Benchmark for NaMnZr2F11 (C2/m)

### Volume
| source | value | notes |
|---|---|---|
| r2SCAN+U | 14.74 Å³/atom | calculated |
| DFT-PBE | 15.24 Å³/atom | calculated |
| PBE+U | 15.29 Å³/atom | calculated |
| expt. | 14.37 Å³/atom | 293 K, diffraction |